With PBE+D3(BJ), we obtain for Cd3SeTe2 (P3m1) a ΔH_f of -0.40 eV/atom.

With DFT (PBE), we obtain for ZrHf4CN4 (R3m) (+2.4% uniaxial deformation along [1-100], cell otherwise fixed) an average nearest-neighbor distance ⟨d_NN⟩ of 2.275 Å, a distance from zirconium to the closest atom in its first coordination shell of 2.315 Å and a longest Zr bond length in the first coordination shell of 2.403 Å.

Calculations on Ni4CaO8 (R-3m) (-3.6% (0001) biaxial strain) with CHGNet 0.3.0 (machine-learned potential) yield an atomic volume of 11.6 Å³ per atom.

With DFT-LDA, we obtain for Co2P (dicobalt phosphide) (Fm-3m) (remark: without LO-TO splitting) a highest-frequency Γ mode without LO–TO splitting of 430 1/cm.

With HSE06 hybrid DFT, we obtain for a sheet of GaTe (+1% uniaxial strain in its plane, at right angles to a shortest lattice vector) an E_vac − E_VBM of 5.72 eV.

With DFT (PBE), we obtain for AuPd (R-3m) an average electron speed at the Fermi level of 4.966 10⁵ m/s.

Calculations on Cr2BaAs2 (I4/mmm) with DFT (PBE) yield a ΔH_f of -0.52 eV/atom.

Calculations on monoclinic aluminum orthoniobate (+4.5% (100) biaxial strain) with DFT-LDA (remark: doubtful) yield a CBM effective mass of 1.29 m_e.

With GFN1-xTB (tight binding), we obtain for anatase titanium(IV) oxide (-1% (001) biaxial strain) a lowest zone-center optical phonon frequency (negative if imaginary) of -109.0 1/cm.

Calculations on HfZrO4 (hafnium zirconate) (P21212) with RPBE yield a relative total energy (P4/nbm phase taken as zero) of -47.92 meV/atom.

With DFT (PBE), we obtain for rhombohedral BaTiO3 (R3m) (-1% biaxial strain in the (0001) plane) a lowest zone-center optical phonon frequency (negative if imaginary) of 159.8 1/cm, a direction-averaged optical dielectric constant of 5.617, a static refractive index n(0) averaged over directions of 2.370 and a birefringence Δn (n_e − n_o) of -0.126. In the lab, unstrained BaTiO3 (P4mm) shows a refractive index of 2.365 (at 546 nm) and a size of the birefringence of 0.097 (single crystal, at 450 nm). In the lab, unstrained BaTiO3 (tetragonal perovskite, P4mm) shows an electronic permittivity of 5.3 (single crystal, ellipsometry).

With DFT (PBEsol), we obtain for CoNb (P-6m2) a volumetric mass density of 9.092 g/cm3, an average nearest-neighbor distance ⟨d_NN⟩ of 2.640 Å, an a of 2.757 Å, a c-axis length of 4.213 Å and a mean distance d_avg of the 6 nearest atoms from the Nb site of 2.640 Å.

With PBE+D3(BJ), we obtain for NiAs-type baria (-1% (0001) biaxial strain) a strain energy per atom of 2.245 meV/atom and an average in-plane stress (tensile positive) of -1.646 GPa.

Calculations on VTaO5 (I4mm) with DFT (PBE) yield an atomic volume of 17.4 Å³ per atom. Measurements on VTaO5 (Pnma) find a volume of 16.19 Å³/atom (diffraction).

With HSE06@PBE, we obtain for Tl3AsSe3 (thallium arsenic selenide) (R3m) (-2% (10-10) biaxial strain) a calculated minimum direct band gap of 1.435 eV. When unstrained Tl3AsSe3 (R3m) is measured, the band gap is 1.3 eV.

With r2SCAN meta-GGA, we obtain for Y2Si2O7 (P21/m) (+2% uniaxial strain along [100]) a calculated minimum direct band gap of 5.944 eV.

Calculations on NiAs-type manganese monotelluride (-1.5% axial strain in the [0001] direction) with DFT (PBE) yield a magnetic moment per atom of 0.00 μB per atom.

With DFT-LDA, we obtain for Ti3VSi8 (Cm) (remark: doubtful: it includes the strain energy of another functional's geometry) a ΔH_f of -0.58 eV/atom.

Calculations on GeSi2 (P-3m1) (+2.4% (0001) biaxial strain) with DFT (PBEsol) yield an a of 3.987 Å, a c-axis length of 9.432 Å, a volumetric mass density of 3.294 g/cm3, an average nearest-neighbor distance ⟨d_NN⟩ of 2.377 Å, a distance from silicon to the closest atom in its first coordination shell of 2.351 Å and a longest Si bond length in the first coordination shell of 2.428 Å.

Calculations on AlInO3 (R3) with DFT (PBEsol) yield a calculated band gap of 2.62 eV.

With PBE+U, we obtain for NaSbCrO4 (P4322) an atomic volume of 12.8 Å³ per atom.

With DFT (PBE), we obtain for a nanosheet of InTaPCl an a of 3.301 Å, an average nearest-neighbor distance ⟨d_NN⟩ of 2.535 Å, a separation of the outermost nuclei along the surface normal of 5.930 Å, a distance from phosphorus to the closest atom in its first coordination shell of 2.463 Å and a longest P bond length in the first coordination shell of 2.638 Å.

With SevenNet-l3i5 (machine-learned potential), we obtain for Zr2GeSiO8 (P3) an atomic volume of 24.8 Å³ per atom.

With HSE06 hybrid DFT, we obtain for CdZnSeS (I212121) a calculated minimum direct band gap of 2.091 eV. In the lab, Cd0.5Zn0.5S0.5Se0.5 (wurtzite, P63mc) shows a band gap of 2.43 eV (film, 300 K, optical transmission).

With DFT-LDA, we obtain for NiSn (Pnma) a calculated band gap of 0.00 eV.

Calculations on AlGa2InO6 (R3) (+2.4% (0001) biaxial strain) with DFT (PBEsol) yield a lowest zone-center optical phonon frequency (negative if imaginary) of 144.1 1/cm, a direction-averaged optical dielectric constant of 4.423, a static refractive index n(0) averaged over directions of 2.103 and a birefringence Δn (n_e − n_o) of -0.047.

Calculations on 2H-molybdenum(IV) telluride (P63/mmc) (-1.5% (0001) biaxial strain) with GLLB-SC yield a calculated band gap of 1.06 eV. Experimentally, unstrained MoTe2 (2H, P63/mmc) has a band gap of 1.0 eV (bulk, indirect).

With DFT (PBEsol), we obtain for WMoGeSi3 (Amm2) (-0.5% biaxial strain in the (100) plane) (remark: doubtful) a N(E) within ~0.2 eV of E_F of 0.099 states/eV per atom.

With DFT (PBE), we obtain for a sheet of TaSTe (+1% biaxial strain in its plane) a lowest zone-center optical phonon frequency (negative if imaginary) of 111.5 1/cm.

With DFT (PBEsol), we obtain for 2H-zinc monoselenide (input structure: wurtzite (B4)) a C33 of 124.3 GPa, a C44 of 23.33 GPa, a Poisson's ratio (Voigt–Reuss–Hill average) of 0.312, a longitudinal wave velocity of the polycrystalline aggregate of 4.390 km/s, a S-wave velocity of the polycrystalline material of 2.293 km/s and a Debye temperature from elastic wave velocities of 270.9 K. Experimentally, ZnSe (F-43m) has a Poisson's ratio of 0.28 (polycrystal, CVD), a longitudinal speed of sound of 4.27 km/s (298 K), a transverse speed of sound of 2.46 km/s and a Debye temperature of 276 K (calorimetric, T→0 limit from published cryogenic heat capacities).

With DFT (PBEsol), we obtain for a nanosheet of Sn3Se5S (+2% equibiaxial in-plane strain) (remark: doubtful) an electron affinity χ of 5.32 eV.

With DFT (PBEsol), we obtain for CdCaGeP2 (P63mc) (+1% axial strain in the [11-20] direction) an a of 3.951 Å, a c-axis length of 16.67 Å, a volumetric mass density of 4.199 g/cm3, an average nearest-neighbor distance ⟨d_NN⟩ of 2.568 Å, a distance from cadmium to the closest atom in its first coordination shell of 2.509 Å and a longest Cd bond length in the first coordination shell of 2.648 Å.